Computed values

ordered In0.5Ga0.5As0.5Sb0.5 (Pmm2) ((010) in-plane biaxial strain of +1.5%) was studied in PBEsol+D3(BJ), where its cell volume per atom equals 28 Å³ per atom. Within LDA, ScInCu2O4 (P-3m1) is found to have a cell volume per atom of 13 Å³ per atom. Within GGA-PBEsol, NiCoW2 (P4/mmm) (remark: not the ground state) is found to have a calculated density of 15.50 g/cm³, a mean distance to the closest neighbouring atom of 2.582 Å, a unit-cell parameter a of 3.156 Å, a lattice parameter c of 5.220 Å and a mean distance d_avg of the 14 nearest atoms from the W site of 2.752 Å. mullite-type Al4Bi2O9 was studied in HSE06@PBE, where its calculated Eg equals 4.0 eV. Ag2LiPS4 (I-42m) was studied in PET-OMat-S (machine-learned potential), where its bulk modulus K equals 43 GPa. M'-TaYO4 (input structure in space group P2/c) was studied in HSE06@PBE, where its calculated minimum direct band gap equals 6.371 eV. Experimentally, TaYO4 (C2/c) has an optical gap of 5.0 eV (single crystal, absorption edge from Tauc plots of polarized transmittance). Within GGA-PBE, SnGd3C (Pm-3m) is found to have a total magnetic moment per atom of 4.3 μ_B/atom. ordered AlP0.25As0.5Sb0.25 (R3m) (+0.5% uniaxial deformation along [0001]) was studied in r²SCAN, where its cell volume per atom equals 24 Å³ per atom. Within PET-OMat-S (machine-learned potential), ordered KTa0.5Nb0.5O3 (P4/mmm) (applied [110]–[001] shear of +3%) is found to have a ΔE vs. the undeformed cell of 3.401 meV per atom and a shear stress component of 2.761 GPa. Co2FeMg (Fm-3m) was studied in GGA-PBE, where its calculated density equals 6.705 g/cm³, its mean distance to the closest neighbouring atom equals 2.516 Å, its unit-cell parameter a equals 5.811 Å and its mean distance d_avg of the 8 nearest atoms from the Mg site equals 2.516 Å. Within revTPSS, ordered W0.5Mo0.5 (Cmmm) ((001) in-plane biaxial strain of -3%) is found to have a cell volume per atom of 15 Å³ per atom. AlScGaInSe6 (Cm) was studied in GGA-PBE, where its CBM effective mass equals 0.14 m_e. Within rev-vdW-DF2, ordered NbS0.5Se0.5Te (P3m1) is found to have a cell volume per atom of 23 Å³ per atom. Within r2SCAN+SOC, Ru9Mo (P-6m2) is found to have a density of states N(E) averaged over approximately EF ± 0.2 eV of 0.823 states/eV per atom. Within CHGNet 0.3.0 (machine-learned potential), Ti5Nb5Ge6 (Amm2) (+2.4% uniaxial strain along [100]) is found to have a cell volume per atom of 17 Å³ per atom. TiN (P6_3/mmc) was studied in optB86b-vdW, where its density of states N(E) averaged over approximately EF ± 0.2 eV equals 0.491 states/eV per atom and its average Fermi velocity equals 4.798 10⁵ m/s.